Calculated properties

In experiments on unstrained Bi2 O2 Se1 (I4/mmm), the hole mass is 2.41 m_e (single crystal, longitudinal, ARPES). r2SCAN gives Bi2 O2 Se1 (I4/mmm) (under +2.25% shear between [001] and [100]) (remark: doubtful) a directionally averaged hole effective mass (harmonic mean) of 0.518 m0.
r2SCAN predicts that SnGa4S7 (tin gallium sulfide) (Pc) ((001)-plane biaxial strain: -2%) has a directionally averaged hole effective mass (harmonic mean) of 1.223 m0, a strain energy per atom of 6.165 meV/atom and an average in-plane stress (σ_xx + σ_yy)/2 (tensile > 0) of -2.024 GPa.
r²SCAN+D3(BJ) predicts that C2H2BClF3N (P-1) (at a pressure of 0.5 GPa) (remark: doubtful) has a directionally averaged hole effective mass (harmonic mean) of 4.495 m0.
r2SCAN predicts that Au2CdSiS3Te (Cm) has a directionally averaged hole effective mass (harmonic mean) of 0.411 m0.